DFT results

DFT (r2SCAN) gives the (100) surface of Li2AgF5 (space group C2/c) an ionization potential of 7.8 eV.
r2SCAN+rVV10 gives a (110)-oriented zinc blende ZnSe surface an ionization potential of 6.0 eV. When the (110) surface of ZnSe (F-43m) is measured, the ionisation energy is 6.82 eV ((110) face).
r2SCAN+rVV10 gives the (110) surface of AuInTe2 (space group I-42d) an ionization potential of 5.0 eV.
r2SCAN+rVV10 predicts that a (101)-oriented monoclinic YSb3S6 surface (space group P2_1/m) has an ionization potential of 5.7 eV.
r2SCAN+rVV10 gives a (10-2)-oriented monoclinic calcium orthotellurate surface (space group P2_1/c) an ionization potential of 5.0 eV.
DFT (r2SCAN) predicts that a (11-20)-oriented rhombohedral ordered MgTe0.5Se0.5 surface (space group R3m) has an ionization potential of 6.0 eV.
r2SCAN+rVV10 gives a (010)-oriented monoclinic sulfur hexafluoride surface an ionization potential of 10.6 eV.
r2SCAN+rVV10 gives a (0001)-oriented ilmenite-type lithium metaarsenate surface an ionization potential of 6.7 eV.
DFT (r2SCAN) predicts that a (10-14)-oriented rhombohedral Li2Ta4O11 surface (space group R-3c) has an ionization potential of 5.9 eV.
r2SCAN+rVV10 predicts that the (100) surface of CaPo (space group Fm-3m) has an ionization potential of 4.7 eV.
r2SCAN+rVV10 predicts that a (001)-oriented orthorhombic BiScSe3 surface (space group Pnma) has an ionization potential of 5.7 eV.
DFT (r2SCAN) predicts that a (111)-oriented monoclinic mercury(II) molybdate surface (space group C2/c) has an ionization potential of 7.7 eV.